Within GGA-PBEsol, tetragonal Zr3Ni4As2Sb2 (I-42m, tetragonal) is found to have an average volume per atom of 18.4 Å³/atom.
Experimentally, Mo (Im-3m) has a volume of 15.59 Å³/atom (diffraction). Within r²SCAN, body-centered cubic molybdenum is found to have an average volume per atom of 15.7 Å³/atom.